MS1 predicts that Ag2PbCdCl6 (R3) has a theoretical minimum direct band gap of 3.147 eV.
LDA+U gives Cs2CoClF5 (I4mm) (remark: doubtful: the cells may be in different spin or electronic states, so their differences needn't come from the stated change) a theoretical electronic band gap of 0.5 eV.
PET-OMat-S+D3(BJ) (machine-learned potential) predicts that Rb2HfCl4Br2 (I4/m) has a K0 of 13 GPa.
DFT-r2SCAN predicts that ordered In0.75Ga0.25P (P3m1) has a theoretical minimum direct band gap of 0.875 eV. In the lab, In0.75Ga0.25P (P63mc) shows a band gap of 1.6 eV (nanostructure, 10 K, photoluminescence assigned to band-to-band emission).